First-principles data

1. Mn3Se4 (space group I-42m, No. 121): r²SCAN average volume per atom 25.2 A^3/atom
2. Cs2HBr (space group R-3m, No. 166): r2SCAN+rVV10 average volume per atom 38.9 A^3/atom
3. TlCo2PtO6 (space group P312, No. 149): r²SCAN average volume per atom 14.4 A^3/atom
4. RbP3O8 (space group P-3, No. 147): r²SCAN average volume per atom 13.0 A^3/atom
5. MgTiO2 (space group P63/mmc, No. 194): r2SCANh average volume per atom 9.3 A^3/atom
6. stannite-type Cu2ZnSiSe4: HSE06+D3 average volume per atom 20.5 A^3/atom
7. Cr2PaWO8 (space group P2): r²SCAN average volume per atom 11.4 A^3/atom
8. MnBr2 (space group P-3m1): r2SCAN+U+rVV10 average volume per atom 26.3 A^3/atom
9. LiCdI3 (space group P3m1, No. 156): r2SCAN+rVV10 average volume per atom 34.3 A^3/atom
10. UOs3B2 (space group P6/mmm, No. 191): r²SCAN average volume per atom 13.2 A^3/atom [experimental value: volume 13.10 Å³/atom (diffraction)]
11. FeOF (space group P42/m, No. 84): r2SCAN+U average volume per atom 10.9 A^3/atom
12. TiFeCo2Al2 (space group P-3m1, No. 164): r²SCAN average volume per atom 11.7 A^3/atom
13. CaAs2O6 (space group P-31m, No. 162): GGA-PBEsol average volume per atom 11.5 A^3/atom
14. Heusler ScNi2Ga: r²SCAN average volume per atom 13.4 A^3/atom [experimental value: volume 13.67 Å³/atom (diffraction)]
15. LiIrSn2 (space group Fm-3m): GGA-PBE average volume per atom 18.0 A^3/atom
16. LaAsBr6 (space group P3): r²SCAN average volume per atom 35.8 A^3/atom
17. LuB2C2 (space group P4/mbm, No. 127): GGA-PBEsol average volume per atom 9.5 A^3/atom [experimental value: volume 9.76 Å³/atom (diffraction)]
18. MgPd3HgIn (space group P4mm, No. 99): r²SCAN average volume per atom 16.9 A^3/atom
19. K3BS3 (space group P21/m, No. 11): GGA-PBE average volume per atom 27.8 A^3/atom [experimental value: K3BS3 (P21/c): volume 25.76 Å³/atom (diffraction)]
20. cubic double perovskite Ba2FeMoO6: r²SCAN average volume per atom 13.1 A^3/atom [experimental value: volume 13.13 Å³/atom (diffraction)]
21. Li2CuAs (space group P63/mmc, No. 194): HSE average volume per atom 14.9 A^3/atom
22. hexagonal Na3Sb (space group P63/mmc, No. 194): r²SCAN average volume per atom 29.1 A^3/atom [experimental value: volume 29.48 Å³/atom (diffraction)]
23. Sr2FeRuO6 (space group I4/m, No. 87): r²SCAN average volume per atom 12.0 A^3/atom
24. Cs2BaEuI6 (space group R3, No. 146): GGA-PBE average volume per atom 55.5 A^3/atom